According to r²SCAN, AuInSn2 (P4mm) has an energy of formation of 0.05 eV/atom. According to GGA-PBEsol, triclinic La2NaO2S4Ta (#1) has an energy of formation of -2.15 eV/atom. According to PET-OMat-S (machine-learned potential), orthorhombic In3SbSe2 (#71) (at 0.5 GPa) has a lowest optical phonon at the zone centre (negative if imaginary) of 20.16 cm⁻¹. At the optB88-vdW level, rhombohedral CoNiPtSi3 (#160) shows a theoretical band gap of 0.00 eV. According to r²SCAN, trigonal AsGa3In3Sb5 (#156) (remark: doubtful) has a lattice thermal conductivity along the c axis at 300 K of 9.590 W/(m K). According to HSE06, tetragonal S2SeTeZn4 (#82) has a theoretical band gap of 2.56 eV. At the GGA-PBEsol level, tetragonal CdSe2Zn (#115) (-1% biaxial strain in the (001) plane) shows a volume of 24.9 Å³/atom. At the r²SCAN level, β-O3Te (-2% biaxial strain in the (0001) plane) shows a volume of 11.2 Å³/atom. In experiments on unstrained O3Te (R-3c), the volume is 11.27 Å³/atom (diffraction). At the r²SCAN level, trigonal NbP2Ti (#164) shows a volume of 15.9 Å³/atom. At the r²SCAN level, orthorhombic Cl2LiO4Sb3 (#38) (+2% biaxial strain in the (100) plane) shows an energy relative to the unstrained cell of 5.485 meV/atom and a mean in-plane stress, positive in tension of 2.508 GPa. According to GGA-PBEsol, rhombohedral F6HfMn (#148) has a net moment of 0.62 μB/atom. According to SG4, orthorhombic MoNbTaW (#35) has a theoretical band gap of 0.00 eV.